Simulation summary

## 2H-plumbous iodide
CHGNet 0.3.0+D3(BJ) (machine-learned potential) results
remark: doubtful: it relaxed to a cell whose proportions differ from the given one's by over 8%; without LO-TO splitting
highest Γ-point phonon frequency: 92 cm-1
experiment: PbI2 (layered hexagonal, P-3m1): highest zone-centre phonon 94.1 cm⁻¹ (film, 300 K, Raman)

## TiPd2Ag (No. 59)
EAM (force field) results
remark: without LO-TO splitting
highest Γ-point phonon frequency: 232 cm-1

## In3Al2P4As (R3m)
DFT (LDA) results
remark: without LO-TO splitting
highest Γ-point phonon frequency: 449 cm-1

## ZrSnS2Se2 (No. 6)
PBE+D3(BJ) results
remark: without LO-TO splitting
highest Γ-point phonon frequency: 318 cm-1

## AgPd2AuSn2 (No. 164)
DFT-PBEsol results
remark: without LO-TO splitting
highest Γ-point phonon frequency: 171 cm-1

## InBNP (No. 160)
DFT-PBE results
remark: without LO-TO splitting
highest Γ-point phonon frequency: 931 cm-1

## Pb6S5Se (No. 164)
MACE-MPA-0 (machine-learned potential) results
remark: without LO-TO splitting
highest Γ-point phonon frequency: 260 cm-1

## HfW2TiO8 (No. 65)
DFT-PBEsol results
remark: without LO-TO splitting
highest Γ-point phonon frequency: 780 cm-1